Computed values

barium titanate (Amm2, No. 38) | MACE-MPA-0 (machine-learned potential) | E − E(R3m) 0.92 meV/atom
NbZr2O6 (I4/mmm, No. 139), under biaxial strain of +1.2% in the (110) plane | PET-OMat-S (machine-learned potential) | average volume per atom 11.2 Å3/atom
ordered Hf0.4Zr0.4Ti0.2N (R-3m, No. 166) | PBEsol | average volume per atom 11.1 Å3/atom
cubic perovskite barium zirconate, at 6 gigapascals | rigid-ion Morse (force field) (remark: without LO-TO splitting) | highest-frequency Γ mode without LO–TO splitting 877 cm⁻¹; vs measured: BaZrO3 (cubic perovskite, Pm-3m) at ambient pressure: highest zone-centre phonon 516 cm⁻¹ (single crystal, infrared reflectivity with Kramers-Kronig analysis)
tetragonal lead titanate (P4mm, No. 99), under biaxial strain of -1% in the (110) plane | PBEsol | average volume per atom 12.4 Å3/atom; vs measured: unstrained PbTiO3 (P4mm): volume 12.66 Å³/atom (90 K, diffraction)
Zr2GeSiTe8 (Pmmm) | revPBE | near-Fermi-level density of states (DOS, window half-width ≈ 0.4 eV) 0.599 states/eV per atom
WNbCN (P-6m2, No. 187), lattice parameters set to HfNbCN values | PBEsol | near-Fermi-level density of states (DOS, window half-width ≈ 0.2 eV) 0.498 states/eV per atom | Fermi velocity averaged over the Fermi surface 4.629 10⁵ m/s
EuGeN2 (P3m1, No. 156) | PBEsol | net spin moment 1.67 μB/atom
beta-CuPd, under biaxial strain of +2% in the (001) plane | AM05 | Fermi velocity averaged over the Fermi surface 3.804 10⁵ m/s | energy relative to the unstrained structure 3.970 meV/atom | average of the two in-plane principal stresses (tension taken as positive) 2.069 GPa
nickel oxide (Fm-3m, No. 225), under biaxial strain of -3% in the (110) plane | PBE | net spin moment 0.84 μB/atom
cesium hexafluorotitanate (P-3m1, No. 164) | PBEsol | calculated E_g 5.05 eV
Ag2Sb2S3Te3 (Cm) | PBE (remark: doubtful) | near-Fermi-level density of states (DOS, window half-width ≈ 0.2 eV) 0.212 states/eV per atom
body-centered cubic lithium, initial space group I-43d | r2SCAN | bulk modulus B_0 13 GPa; vs measured: bulk modulus 11.8 GPa (bcc)
ReAl6 (Cmcm, No. 63), +1.6% [100] uniaxial strain | PBE | cell length a 7.751 Å | lattice parameter b 6.607 Å | c-axis lattice parameter 9.048 Å | crystal density 4.990 g cm⁻³ | average nearest-neighbor distance 2.587 Å | minimum distance from Re to its nearest neighbors 2.536 Å; vs measured: unstrained ReAl6 (Cmcm): density 5.1 g/cm³ (X-ray)
AgPb4Se4S4 (R3m, No. 160) | PBE+D3(BJ) (remark: doubtful: it includes the strain energy of another functional's geometry) | enthalpy of formation -0.09 eV/atom
Y3TlZnP4 (P-43m, No. 215), under biaxial strain of -1.6% in the (001) plane | PBE | static dielectric constant ε_0 12.2